Calculated properties

| Formula | Symmetry | Case | experiment | Method | Volume [Å³ per atom] |
|---|---|---|---|---|---|
| Cs2TlMnF6 | Fm-3m | - | - | vdW-DF-C09 | 18.4 |
| tetragonal BaSr2Ge3O9 | P4/mmm | - | - | MACE-MPA-0 (machine-learned potential) | 11.8 |
| trigonal ordered In0.5Ga0.5P | P3m1 | -1.6% isotropic strain within the (0001) plane | - | GFN1-xTB (tight binding) | 23.6 |
| rhombohedral zirconium(IV) silicate | R-3m | - | ZrSiO4 (I41/amd): volume = 10.90 Å³/atom (diffraction) | PBEsol | 9.3 |